First-principles data

When K2NiPdF6 (P4/mmm) is calculated with r²SCAN linear response, mean field, the mean-field Néel temperature T_N from linear-response theory is 899 K.
When CoMnTeO6 (P4_2nm) is calculated with r²SCAN+U, the heat of formation is -1.5 eV atom⁻¹.
We ran r²SCAN on Sc2InAl intermetallic (Fm-3m) and found that its heat of formation is -0.5 eV atom⁻¹.
We ran HSE on BeF2 (beryllium fluoride) (I-42d) and found that its theoretical minimum direct band gap is 10.75 eV.
We ran r²SCAN+U on AgFe2OF5 (Pmma) and found that its volume per atom is 13 Å3/atom.
We ran GGA-PBEsol on Li9Ge2 (lithium germanide) (C2/m) and found that its density is 2.04 g/cm³ and its density of states at the Fermi energy is 0.29 per eV per atom.
When Y3BiThSe5 (Cmmm) is calculated with r²SCAN+rVV10 (remark: the crystal is unstable), the energy cost of selenium loss to the elemental solid is -3.59 eV per Se atom.
When V2O3(OH) (Pm) is calculated with r²SCAN, the heat of formation is -2.3 eV atom⁻¹.
We ran r²SCAN+rVV10 on RbBeAs (P63/mmc) and found that its density is 3.89 g/cm³, its decomposition energy (negative if stable) is 61 meV per atom and its cohesive energy Ec is 3.09 eV atom⁻¹.
When CaMgZn intermetallic (Pnma) is calculated with GGA-PBE, the density is 2.88 g/cm³, the cohesive energy Ec is 1.72 eV atom⁻¹ and the density of states at the Fermi energy is 0.59 per eV per atom.
As measured, RbCaH3 (Pm-3m) has a volume of 18.80 Å³/atom (diffraction). We ran GGA-PBE on RbCaH3 (Pm-3m) and found that its volume per atom is 19 Å3/atom.
We ran r²SCAN+U on FeCrVO7 (iron chromium vanadium oxide) (P-1) and found that its volume per atom is 14 Å3/atom.
We ran r²SCAN+U on Fe5Te2O12 (P-1) and found that its density is 5.75 g/cm³.
We ran r²SCAN+U on MnSnF6 (manganese tin fluoride) (R-3) and found that its magnetic moment is 0.0 μ_B/atom.
When KMnRhS3 (potassium manganese rhodium sulfide) (R3m) is calculated with r²SCAN, the density is 4.01 g/cm³ and the cohesive energy Ec is 4.06 eV atom⁻¹.
Experimentally, CoBe (Pm-3m) has a density of 6.307 g/cm³ (X-ray density). We ran r²SCAN on CsCl-type CoBe (NM calculation) and found that its density is 6.65 g/cm³, its cohesive energy Ec is 4.43 eV atom⁻¹ and its density of states at the Fermi energy is 1.13 per eV per atom.
We ran PET-OMat, harmonic, on a structure that the potential relaxed and DFT didn't on scheelite-type SrMoO4 (element: Mo) and found that its rms displacement of Mo along one axis at 298 K from a machine-learned potential is 0.087 Å.
We ran r²SCAN+rVV10 on Ag3CuF6 (silver copper fluoride) (R-3) and found that its heat of formation is -1.5 eV atom⁻¹.
When Cu3MoCl6 (copper molybdenum chloride) (P31m) is calculated with r²SCAN+U+rVV10, the maximum local magnetic moment is 2.13 Bohr magnetons, the μ0M is 0.00 T and the energy change from FM to the most stable non-FM ordering is -5 meV per magnetic atom.
We ran r²SCAN on Ti2TcSn intermetallic (Fm-3m) and found that its maximum local magnetic moment is 0.30 Bohr magnetons, its μ0M is 0.10 T and its magnitude of the spin polarization at the Fermi level is 38 %.
We ran r²SCAN on EuAl2Ge2 (europium aluminum germanide) (P-3m1) and found that its heat of formation is -0.5 eV atom⁻¹.
We ran r²SCAN+rVV10 on HgCdTe2 (mercury cadmium telluride) (I-42d) and found that its K0 is 43 GPa.
When U4HfN5 (uranium hafnium nitride) (I4/mmm) is calculated with r²SCAN, the density is 14.25 g/cm³, the cohesive energy Ec is 6.78 eV atom⁻¹ and the density of states at the Fermi energy is 0.832 per eV per atom.
When CsTlTe3 (cesium thallium telluride) (P2_1/c) is calculated with r²SCAN+rVV10 (remark: the crystal is unstable), the −ΔE_rxn for O2 uptake is 5.72 eV per molecule.